Calculated properties

* GaAsAl4N2P4 in Cm: DD-RSH-CAM calculated lowest direct bandgap 2.101 eV
* PtS in P42/m: HSE cell parameter a 6.426 Å, c-axis lattice parameter 6.593 Å, volumetric mass density 11.09 g/cm³, average distance from each atom to its closest neighbor 2.317 Å, shortest center-to-vertex distance in the Pt coordination polyhedron 2.306 Å, maximum distance from Pt to its first-shell neighbors 2.344 Å [experiment: PtS (cooperite, P42/mmc): density 10.2 g/cm³ (calculated from X-ray cell)]
* CO2 in Pbcn, under 3 GPa: PBEsol+D3(BJ) calculated lowest direct bandgap 6.686 eV
* Na2Hg2GeSn in P-6m2: GGA-PBEsol reflectance (589 nm) 62.92 %, n(589 nm) 3.538, optical constant k at λ = 589 nm 4.192, n(193 nm) 0.576, optical constant k at λ = 193 nm 1.634
* 6H-SiC, initial symmetry P63mc: GW (G₀W₀@r2SCAN) calculated lowest direct bandgap 4.299 eV [experiment: SiC (cubic, F-43m): smallest direct gap 6.0 eV (300 K)]
* PbZnSTe in I-4m2: SevenNet-l3i5 (machine-learned potential) wavenumber of the lowest-lying optical phonon at the Brillouin zone centre (negative if imaginary) -141.0 cm⁻¹
* Ti2Au2Al3Ga in Fmmm: OFR2 calculated bandgap energy 0.00 eV
* Ir4Co in R-3m: N12 calculated bandgap energy 0.00 eV
* Mn5Ni in P63/mmc: GGA-PBEsol volumetric mass density 8.284 g/cm³, average distance from each atom to its closest neighbor 2.343 Å, cell parameter a 4.501 Å, c-axis lattice parameter 7.619 Å, mean first-shell distance ⟨R⟩ for the Mn site 2.579 Å
* SiSn in P63mc: HSE06@PBE calculated bandgap energy 0.69 eV
* TaSi4C5 in P3m1: HLE17 calculated bandgap energy 0.00 eV
* SrCa2Te3 in C2/m, chemically ordered, C2/m: GGA-PBEsol mh* (harmonic average over directions) 0.309 m_e, ΔE vs. Immm order -2.784 meV per atom
* MgMn3Te4 in P-43m: PET-OMat-S (machine-learned potential) (remark: not the ground state) bulk elastic modulus 38 GPa
* Sb4Se2S3 in C2/c: r2SCAN+D3(BJ) cell volume per atom 30.0 Å³ per atom
* Hf4TaN4 in I4/m: optB88-vdW cell volume per atom 12.5 Å³ per atom
* Ni3In2Se2 in R-3m, [1-100] axis strained uniaxially by -0.5%: GGA-PBEsol DOS within ~0.2 eV of EF 0.532 states/eV per atom, strain energy 0.121 meV per atom, applied uniaxial stress (σ > 0 for tension) -0.436 GPa
* C10H6N2O4 in P-1: HSE06+D3(BJ) calculated bandgap energy 3.01 eV
* CaSnCl4 in C2/m: r2SCAN+rVV10 shortest center-to-vertex distance in the Ca coordination polyhedron 2.736 Å, maximum distance from Ca to its first-shell neighbors 2.756 Å
* TlBiCl6 in R-3m: SCAN calculated lowest direct bandgap 0.981 eV
* C10H22Cl4Se2Sn in C2/c, under 2 GPa: HSE06+D3 cell volume per atom 10.2 Å³ per atom [experiment: C10H22Cl4Se2Sn (C2/c) at ambient pressure: volume 11.67 Å³/atom (120 K, diffraction)]
* CdIn3Ir4Rh4Al4 in P-43m: SevenNet-0 (machine-learned potential) bulk elastic modulus 183 GPa
* Cs4MgCdSi2 in C2/m: r²SCAN avg. NN distance at the Si site (2 neighbors) 2.565 Å
* TlPdF3 in Pm-3m: r²SCAN cell volume per atom 15.6 Å³ per atom
* Cu4PbGeS4Se2 in Cm: GGA-PBEsol DOS within ~0.4 eV of EF 0.330 states/eV per atom
* SiSeS in Pccm: rev-vdW-DF2 (remark: doubtful: it relaxed to a cell whose proportions differ from the given one's by over 8%) configurational energy relative to the ordered Pbcm structure containing 33% unlike pairs 6.529 meV per atom
* Ta5WCo4 in P4/mmm, at 3 GPa: rev-vdW-DF2 DOS within ~0.2 eV of EF 1.069 states/eV per atom
* C2As2F12N2Te4 in P21/c, under 4 GPa: SCAN+rVV10 calculated bandgap energy 1.47 eV
* CuGeO3 in R3c: r2SCAN+D3(BJ) net spin moment 0.20 μ_B/atom
* Ta3ZrW2C3 in P3m1: GGA-PBEsol wavenumber of the lowest-lying optical phonon at the Brillouin zone centre (negative if imaginary) 35.36 cm⁻¹
* C46H26Br6N8O12 in P-1: rVV10 cell volume per atom 11.3 Å³ per atom
* NaBeBi in P4/nmm: SevenNet-0 (machine-learned potential) wavenumber of the lowest-lying optical phonon at the Brillouin zone centre (negative if imaginary) 31.12 cm⁻¹
* HfPtGe in Pnma: r²SCAN cell volume per atom 16.8 Å³ per atom